Co2NiB [Pnma]
functional: r2SCAN
magnetic moment: 0.82 μB/atom

Si2OS3 [P-31m]
functional: HSE06
theoretical least direct gap: 5.00 eV

InTiZrC [No. 186], (10-10)-oriented surface
functional: PBEsol
surface energy: 1.89 J/m2

Lu4Li3Na3O9 [No. 160], (0001)-oriented surface
functional: r2SCAN
surface energy: 0.31 J/m2

Ta4CN3 [No. 221]
functional: r2SCAN
ratio of the second-greatest to the greatest of the three principal plasma energies: 1
share of sunlight that a flat surface absorbs: 11 %
transmittance of daylight through a film 10 nm thick: 31 %
plasmonic quality −ε1/ε2 at 633 nm: 2.77
reflectance at 633 nm: 88 %
contrast of the reflectance between polarisations at 633 nm: 0 points

AlSi4C4N [No. 36]
functional: HSE06
volume: 10.3 Å³/atom

BaAu2O4 [I41/a]
functional: r2SCAN
magnetic moment: 0.00 μB/atom

Ti5O9 [No. 12]
functional: r2SCAN
formation energy: -3.23 eV/atom
lab value: Ti5O9 (P-1): formation enthalpy -4319.5 kJ/mol (298 K)

half-Heusler BiCoHf
functional: r²SCAN+rVV10
formation energy: -0.34 eV/atom

D1a Ni4W, compare: elements
functional: RPBE
volume in RPBE: 12.00 Å³ per atom
formation energy in RPBE: -0.097 eV per atom
lab value: volume 11.67 Å³/atom (diffraction)

Nb6PtAl [Pm-3], (210) surface
functional: r2SCAN
work function: 4.16 eV

AgGaTe2 [I-42d]
functional: r2SCAN
volume: 30.7 Å³/atom
lab value: volume 29.51 Å³/atom (diffraction)

FeCaN [No. 131]
functional: HSE06
theoretical band gap: 0.00 eV

Cd4BaS5 [No. 115], wavelength: 355, thickness: 2000, diameter: 80, bias: 5, gap: HSE06, bands: semilocal
functional: AMSET (on r²SCAN's bands)
mobility of electrons in the photodiode: 102.1 cm²/(V s)
mobility of holes in the photodiode: 3.6 cm²/(V s)

NaHfCN3 [No. 67]
functional: r2SCAN
density-of-states mass of the electrons: 0.62 mₑ
density-of-states mass of the holes: 2.07 mₑ
electrons' least distance to the next band, among the states near their edge: 1.48 eV
electron mass in the lightest direction: 0.40 mₑ
electron mass in the heaviest direction: 0.91 mₑ
distance from the electrons' edge to the other spin's: 0.00 eV

IrLa3 [No. 62]
functional: r2SCAN
redness a* less yellowness b*: -5.0